Na3TaSSe3 (R3m) by sX-LDA => calculated electronic band gap 3.23 eV
tin niobate (C2/c), -4.5% biaxial strain parallel to (001) by HSE06 => calculated electronic band gap 2.39 eV [measured: unstrained SnNb2O6 (C2/c): optical gap = 2.3 eV (powder, diffuse reflectance)]
ordered LaRuSi₀.₅Ge₀.₅ (Imma) by PBEsol => calculated electronic band gap 0.00 eV
Ba₂CuS₃ (Immm) by HSE12 => calculated electronic band gap 0.00 eV
MgVSn (P4/nmm), pressurized to 4 GPa by SCAN => calculated electronic band gap 0.00 eV
manganese carbodiimide (R-3m) by PBEsol+DMFT => calculated electronic band gap 3.15 eV [measured: band gap = 3.4 eV (powder, 295 K, N K-edge X-ray emission and absorption)]
Ba2AgAuAs2 (P-6m2) by OFR2 => calculated electronic band gap 0.00 eV
Ga₃AlBi₃N (Pmm2) by HSE06 => calculated electronic band gap 0.00 eV
YScO2S (P4mm) by TPSSh => calculated electronic band gap 4.15 eV
ordered Cs₁.₅K₀.₅AuAs (Pm) by HSE06 => calculated electronic band gap 1.43 eV
GeSn₂S₅Se (P3m1) by mTASK => calculated electronic band gap 1.18 eV
LaScTa₂O₈ (C2), -3% equibiaxial strain in (100), other strain components zero by evGW0@PBEsol => calculated electronic band gap 5.99 eV
Mg3Pb4S7 (R-3m), +0.75% uniaxial strain along [0001] by optB86b-vdW (remark: doubtful: the gap is so narrow that the bands may be crossed or inverted) => calculated electronic band gap 0.04 eV
chalcopyrite BeSnAs₂ (I-42d) by r²SCAN => calculated electronic band gap 0.98 eV
Al₂HF₅ (C2) by GW (G₀W₀@PBEsol) => calculated electronic band gap 11.02 eV
LiCa2Mg3Au6 (Cmmm) by HSE06 => calculated electronic band gap 0.00 eV
CuRh2 (P-3m1) by rev-vdW-DF2 => calculated electronic band gap 0.00 eV
TiRuTe (F-43m) by LDA => calculated electronic band gap 0.72 eV
RbK2Ag3Sb2 (R-3m) by PBEsol => calculated electronic band gap 1.06 eV
SrIrAs (P6₃/mmc) by HSE12s => calculated electronic band gap 0.00 eV
VBiO₅ (C2/c), +1.5% equibiaxial strain in (001), other strain components zero by GLLB-SC => calculated electronic band gap 2.30 eV
K₆B₂As₃P (P1) by HISS => calculated electronic band gap 2.34 eV
SnGe2S6 (C2/c) by HSE12 => calculated electronic band gap 3.26 eV
2H-tungsten diselenide, applied [11-20]–[0001] shear of +3.6% by mTASK => calculated electronic band gap 1.49 eV [measured: unstrained WSe2 (layer-type, P63/mmc): band gap = 1.2 eV]
LiYAuIn (F-43m), in the unit cell of LiYAuAl by HSE06 => calculated electronic band gap 0.41 eV
Y₃ZnAlIn (I4/mmm) by r2SCAN+SOC => calculated electronic band gap 0.00 eV
AlB4N5 (I-4) by LDA (VWN) => calculated electronic band gap 3.87 eV
BaSr3Mg2As4 (Cm) by DD-r2SCANH => calculated electronic band gap 2.05 eV
Zn₂AlBiO₆ (R3) by RS-DDH+SOC => calculated electronic band gap 2.85 eV
ZrWS2Te2 (P3m1), on the lattice of TiWS2Te2 by HSE12 => calculated electronic band gap 0.00 eV
Zn₂GaPN₄ (I-4), +3% biaxial strain parallel to (001) by M06-SX => calculated electronic band gap 4.02 eV
Nb₁₀CoRh (C2/m), +3% biaxial strain parallel to (100) by r²SCAN => calculated electronic band gap 0.00 eV